Calculated properties

With r2SCAN, we obtain for Si3Ge5 [Cm] ((001) plane strained biaxially by +1.5%) a theoretical band-gap energy of 0.29 eV.
Calculations on fcc Co (magnetic ordering: ferromagnetic) with LDA yield a near-Fermi-level density of states (DOS, window half-width ≈ 0.4 eV) of 1.309 states/eV per atom, a spin polarization near the Fermi level of -43.33 % and a largest local spin magnetic moment μ_spin of 1.538 μ_B. Measurements on Co (cubic close-packed (fcc), nanocrystalline, Fm-3m) find an ordered moment of 1.8 μB (film, 21.6 nm, for Co, 300 K, SQUID magnetometry).
With PET-OMat-S (machine-learned potential), we obtain for orthorhombic Cu2GeSe3 ((001) plane strained biaxially by -0.5%) an average volume per atom of 22.2 Å3/atom. Experiment gives unstrained Cu2GeSe3 (Cc) a volume of 21.48 Å³/atom (293 K, diffraction).
With SevenNet-l3i5+D3(BJ) (machine-learned potential), we obtain for YSc2In2N5 [R3m] a VRH shear modulus G of 101.3 GPa, a Young's modulus E in the Hill approximation of 257.0 GPa, a c11 of 327.8 GPa, a c12 of 119.1 GPa, a c13 of 112.7 GPa and a c33 of 321.7 GPa.
With HSEsol, we obtain for Cu2CdTiS4 [I-42m] (-2.25% biaxial strain parallel to (110), zero out-of-plane strain) a theoretical direct band gap of 1.892 eV.
Calculations on a 2D sheet of VHfS2Se2 with PBE (remark: doubtful) yield a near-Fermi-level density of states (DOS, window half-width ≈ 0.2 eV) of 0.471 states/eV per atom.
Calculations on In2CuSn [P-3m1] with PBE yield a unit-cell parameter a of 3.491 Å, a lattice constant c of 8.984 Å, a D_calc of 7.215 g cm⁻³ and a mean nearest-neighbour (NN) spacing of 2.885 Å.
Calculations on MgCdGa4O8 [F-43m] (+2% biaxial strain in the (001) plane) with SevenNet-0+D3(BJ) (machine-learned potential) yield an energy relative to the unstrained structure of 3.865 meV atom⁻¹ and a mean in-plane stress σ∥ (positive = tensile) of 2.705 GPa.